formula & space group & theory & result & measured \\
\hline
C20H18CdN2O10 & P-1 & r2SCAN+rVV10 & calculated minimum vertical gap between the valence and conduction bands 2.00 eV & - \\
Ag3(AsF6)Br2 & C2/m & DFT-HSE06 & calculated minimum vertical gap between the valence and conduction bands 2.97 eV; calculated E_g^SOC 2.95 eV & - \\
RbBaBiBr6 & P-31c & r2SCAN+rVV10 & calculated minimum vertical gap between the valence and conduction bands 4.23 eV; calculated E_g^SOC 3.04 eV & - \\
C12H14CdCl4N2 & P2_1/c & DFT-HSE06 & calculated minimum vertical gap between the valence and conduction bands 4.33 eV; calculated E_g^SOC 4.32 eV & - \\
delafossite-type copper tantalum nitride & - & DFT-HSE06 & calculated minimum vertical gap between the valence and conduction bands 1.75 eV; calculated E_g^SOC 1.45 eV; calculated minimum vertical band gap in the presence of SOC 1.74 eV & band gap = 1.5 eV (delafossite, powder, diffuse reflectance) \\
Be2I3Cl & Cm & r2SCAN+rVV10 & calculated minimum vertical gap between the valence and conduction bands 4.88 eV; calculated E_g^SOC 4.47 eV & - \\
C2H12Fe2N2O10P2 & P2_1/c & DFT-HSE06 & calculated minimum vertical gap between the valence and conduction bands 3.82 eV & - \\
pyrochlore lutetium titanate & Fd-3m & DFT-HSE06 & calculated minimum vertical gap between the valence and conduction bands 4.37 eV; calculated E_g^SOC 4.31 eV & - \\
NiGeS3 & Amm2 & r2SCAN+rVV10 & calculated minimum vertical gap between the valence and conduction bands 0.87 eV & - \\
Ca5MgSe6 & C2/m & DFT-HSE06 & calculated minimum vertical gap between the valence and conduction bands 3.71 eV; calculated E_g^SOC 2.93 eV; calculated minimum vertical band gap in the presence of SOC 3.57 eV & - \\
Sr3O2Cl2 & C2/m & DFT-HSE06 & calculated minimum vertical gap between the valence and conduction bands 4.35 eV; calculated E_g^SOC 4.30 eV & - \\
Na2YbCdSb2 & Pmc2_1 & DFT-HSE06 & calculated minimum vertical gap between the valence and conduction bands 0.84 eV; calculated E_g^SOC 0.65 eV; calculated minimum vertical band gap in the presence of SOC 0.65 eV & - \\
Sr3Te2Se & P-3m1 & DFT-HSE06 & calculated minimum vertical gap between the valence and conduction bands 3.21 eV; calculated E_g^SOC 2.19 eV; calculated minimum vertical band gap in the presence of SOC 3.04 eV & - \\
Li2ZnSe2 & P3m1 & DFT-HSE06 & calculated minimum vertical gap between the valence and conduction bands 2.51 eV; calculated E_g^SOC 2.42 eV & - \\
C14H30N8O4Pt & P-1 & DFT-HSE06 & calculated minimum vertical gap between the valence and conduction bands 3.62 eV; calculated E_g^SOC 3.48 eV; calculated minimum vertical band gap in the presence of SOC 3.53 eV & - \\
BaCr2Nb2O11 & C2 & DFT-HSE06 & calculated minimum vertical gap between the valence and conduction bands 2.24 eV & - \\